Computed values

Formula, Space group, System, Theory, Remark, Result, measured
Y2RuIn3, P63/mmc, "(10-10) surface, 5.0 Å film", HSE06, -, E_vac − E_F 3.38 eV, -
Sc₂PBi, "R3̄m, rhombohedral", "(112̄0) surface, 3.8 Å film", HISS, doubtful: this k-mesh is coarse for a metal, ionization energy 5.09 eV, -
LiCaMgSiN₃, "C2/m, monoclinic", -, HSE06, -, length of lattice vector a 5.549 Å; unit cell dimension b 9.824 Å; cell length c 5.970 Å, "a = 5.547, b = 9.844, c = 5.998 Å (single crystal, 293 K, single-crystal X-ray diffraction, on the paper's own axes)"
La2Pt3PdSn2, P3m1, -, PBEsol, without LO-TO splitting, highest-frequency Γ mode without LO–TO splitting 169 cm⁻¹, -
Hf6N5, C2/m, "(110) surface, 4.6 Å film", SOGGA, doubtful: it includes the strain energy of another functional's geometry, surface energy σ 2.61 J/m2, -
La2STe2, Cmc21, "(110) surface, 8.7 Å film", rev-vdW-DF2, -, computed E_g (direct) 1.195 eV, -
Hf4CoBi2, C2/c, -, vdW-DF2, -, DOS near E_F (about ±0.4 eV) 0.781 states/eV per atom, -
GaAs, "P4₂/mnm, tetragonal", "Ge-on-As substitution, 1 in 16", PBEsol, -, substitutional energy 1.12 eV, -
Nb3S4, P63/m, "Mo substituting for Nb, 1 in 12", GFN1-xTB (tight binding), -, DOS near E_F (about ±0.4 eV) 0.841 states/eV per atom, -
V₂TiMoS₈, "Pmm2, orthorhombic", "neutral Mo-on-vanadium antisite (site 1 of 2), 24-atom cell, from the pure elements", rVV10, -, defect formation enthalpy ΔH_f 0.47 eV, -
K2YSbTe4, P2/m, "neutral Sb-on-Y antisite, 32-atom cell, from the pure elements", BLYP, doubtful: it includes the strain energy of another functional's geometry, defect formation enthalpy ΔH_f 3.97 eV, -
IrCo, "I4₁/amd, tetragonal", "neutral Ir vacancy, 36-atom cell", PBEsol, doubtful, net magnetic moment of the simulation cell (spin only) 17.79 μB, -